PBEsol run on LiNbO3-type magnesium titanate (space group R3c), +2% biaxial strain in the (0001) plane finished: atomic volume = 10.4 A^3/atom [experiment: unstrained MgTiO3 (R-3): volume = 10.25 Å³/atom (diffraction)]
PBEsol run on Y4AuAsSe2 (space group Imma) finished: atomic volume = 23.9 A^3/atom
BEEF-vdW run on Zr₃O (space group P6₃22) finished: atomic volume = 18.2 A^3/atom [experiment: Zr3O (R-3c): volume = 17.83 Å³/atom (diffraction)]
PET-OMAD-S (machine-learned potential) run on Au₂Cu₄Sn₃ (space group C2/m) finished: atomic volume = 17.4 A^3/atom
r2SCAN run on Nb2CoSb (space group P21/m) finished: atomic volume = 17.6 A^3/atom
rigid-ion Morse (force field) run on tetragonal STO, +0.75% biaxial strain in the (110) plane (remark: doubtful) finished: atomic volume = 12.2 A^3/atom [experiment: unstrained SrTiO3 (I4/mcm): volume = 11.84 Å³/atom (diffraction)]
MACE-MPA-0 (machine-learned potential) run on V₃Mn₄Si (space group R-3m) finished: atomic volume = 11.7 A^3/atom
AM05 run on LaNi₄Si (space group Cmmm) finished: atomic volume = 13.8 A^3/atom
PET-OMat-S (machine-learned potential) run on BaMgAg2V2O8 (space group P-3), -1.6% uniaxial strain along [0001] finished: atomic volume = 14.1 A^3/atom
r2SCAN run on PtCoNi₂Al₄ (space group Amm2) finished: atomic volume = 12.4 A^3/atom
HSE06 run on Mg₂PbH₆ (space group P-31m) finished: atomic volume = 12.6 A^3/atom
PBEsol run on KYO₂ (space group P6₃/mmc), at 10 GPa finished: atomic volume = 14.3 A^3/atom
rev-vdW-DF2 run on CaAu2GeS2Se2 (space group C2) finished: atomic volume = 24.7 A^3/atom
optB88-vdW run on Co₄Pd (space group R-3m), spins ferromagnetic finished: atomic volume = 11.9 A^3/atom
PBEsol run on ordered Mg₀.₄Hg₀.₆Se₀.₂Te₀.₈ (space group Immm) finished: atomic volume = 25.8 A^3/atom
r2SCAN run on PuZn₂ (space group P6/mmm) finished: atomic volume = 18.7 A^3/atom [experiment: PuZn2 (Fd-3m): volume = 19.47 Å³/atom (diffraction)]